Calculated properties

At the r2SCAN meta-GGA level, ordered InSe$_{0.5}$S$_{0.5}$ [P3m1, no. 156] shows a calculated bandgap of 0.87 eV. At the DFT (PBEsol) level, N$_{8}$Si$_{5}$Zr [I$\bar{4}$, no. 82] (on the lattice of GeSi5N8) shows a calculated bandgap of 3.39 eV. At the DFT-LDA level, AlAs$_{5}$Ga$_{3}$In [Imm2, no. 44] (Imm2 order with 40% unlike pairs) shows a calculated bandgap of 0.25 eV. At the DFT-LDA level, Bi$_{2}$SeTe$_{2}$ [R3m, no. 160] (+0.8% uniaxial strain along [1-100]) shows a calculated bandgap of 0.26 eV. In the lab, unstrained Bi2SeTe2 (kawazulite, rhombohedral tetradymite-type, R-3m) shows a band gap of 0.3 eV (single crystal, 295 K, infrared reflectance with Kramers-Kronig analysis). At the r2SCAN meta-GGA level, Ge$_{2}$N$_{8}$Si$_{3}$Sn [Pm, no. 6] (at 10 GPa) shows a calculated bandgap of 3.19 eV. According to r2SCAN+D3(BJ)-ATM, PtS$_{4}$Zr [P2/c, no. 13] has a calculated bandgap of 1.09 eV. According to HSE06 hybrid DFT, Cd6S3SeTe2 [P3m1] (+3% biaxial strain in the (11-20) plane) has a calculated bandgap of 0.47 eV. According to WC, NbO$_{5}$Ta [P2/m, no. 10] (+1.5% shear strain between [001] and [010]) (remark: doubtful: the cells may differ in a second way, such as a distortion that only some of them made, so their differences needn't come from the stated change) has a calculated bandgap of 1.60 eV. According to GW (G0W0 from PBE), disilicon dinitride oxide [Cmc2$_{1}$, no. 36] (+3.6% biaxial strain in the (010) plane) has a calculated bandgap of 6.39 eV. At the PBE0@PBE level, In2GaAlO6 [#146] shows a calculated bandgap of 4.41 eV. According to revPBE, BCSnV [P3m1, no. 156] has a calculated bandgap of 0.00 eV. At the DFT (PBE) level, Co$_{6}$NbW [P$\bar{6}$m2, no. 187] (at 20 GPa) shows a calculated bandgap of 0.00 eV. At the HSE06@PBE level, ordered In$_{0.5}$Ga$_{1.5}$O$_{3}$ [Cm, no. 8] shows a calculated bandgap of 3.21 eV. In experiments on In0.5Ga1.5O3 (alloy), the band gap is 4.55 eV (PLD film). According to DFT (PBEsol), α-quartz silicon dioxide [P3$_{1}$21, no. 152] (-1% uniaxial strain along [0001]) has a calculated bandgap of 5.71 eV. As measured, unstrained SiO2 (quartz, P3121) has a band gap of 9.0 eV (approximate). According to LAK, Bi$_{3}$In$_{5}$ [R3m, no. 160] (on the lattice of Bi3Sb5) has a calculated bandgap of 0.00 eV. In the lab, unstrained Bi3In5 (phase not stated) shows a band gap of 0 eV (a metal, no gap). At the DFT (PBE) level, SSnTi [P3m1, no. 156] shows a calculated bandgap of 0.00 eV. According to r2SCAN meta-GGA, In2Si2O7 [C2/m] has a calculated bandgap of 3.63 eV. According to HSE06 hybrid DFT, ordered In$_{0.75}$Al$_{0.25}$N [P$\bar{4}$3m, no. 215] (on the lattice of Ga3AlN4) has a calculated bandgap of 2.53 eV. At the DFT-LDA level, sodium lutetium sulfide [R$\bar{3}$m, no. 166] (on the lattice of NaSmS2) shows a calculated bandgap of 2.30 eV. According to HSE03, YGaAl2N4 [Pmmm] has a calculated bandgap of 2.72 eV. At the GW (G0W0 from PBEsol) level, zinc blende Si$_{0.5}$Ge$_{0.5}$ shows a calculated bandgap of 0.93 eV. Experimentally, Si0.5Ge0.5 (alloy, amorphous) has an optical gap of 1.43 eV (film, hydrogenated a-Si,Ge:H, about 50 at.% Ge, magnetron sputtered, Tauc plot). According to DFT-LDA, BrFe$_{2}$P [P4mm, no. 99] (spins alternating (110) planes) has a calculated bandgap of 0.00 eV. At the HSE03 level, BiIn$_{5}$Sb$_{4}$ [R3m, no. 160] shows a calculated bandgap of 0.00 eV. According to PBE+D3(BJ), lanthanum lutetium oxide [P3m1, no. 156] (+2.4% biaxial strain in the (0001) plane) has a calculated bandgap of 4.13 eV. Experiment gives unstrained LaLuO3 (perovskite, Pnma) an optical gap of 5.6 eV. At the PW91 level, Ga3AlN2P2 [Cmm2] (+3.6% biaxial strain in the (001) plane) (remark: doubtful: so small a gap may close between the k-points) shows a calculated bandgap of 0.02 eV. According to HSE06@PBE, PbSeTe$_{5}$Zn$_{5}$ [P3m1, no. 156] (remark: doubtful: the step to a band edge, which was taken from another method's bands, may not hold here) has a calculated bandgap of 0.91 eV. According to DFT (PBEsol), ordered GaP$_{0.5}$As$_{0.5}$ [P3m1, no. 156] has a calculated bandgap of 0.74 eV. Measurements on GaP0.5As0.5 (alloy, F-43m) find a band gap of 2.0 eV (300 K). At the r2SCAN meta-GGA level, AuFe$_{6}$Pt [P4/mmm, no. 123] shows a calculated bandgap of 0.00 eV. At the optB88-vdW level, AlC$_{2}$Nb$_{3}$ [P6$_{3}$/mmc, no. 194] shows a calculated bandgap of 0.00 eV. According to WC, a 2D form of iron(II) chloride has a calculated bandgap of 0.00 eV. According to GW (G0W0 from LDA), 2H-tin(IV) sulfide (+0.8% biaxial strain in the (0001) plane) has a calculated bandgap of 1.93 eV. Experiment gives unstrained SnS2 (P-3m1) a band gap of 2.28 eV (single crystal, 300 K, indirect, XPS and IPES). According to rSCAN, MnPd$_{2}$Sb [P4/mmm, no. 123] (spins ferromagnetic) has a calculated bandgap of 0.00 eV.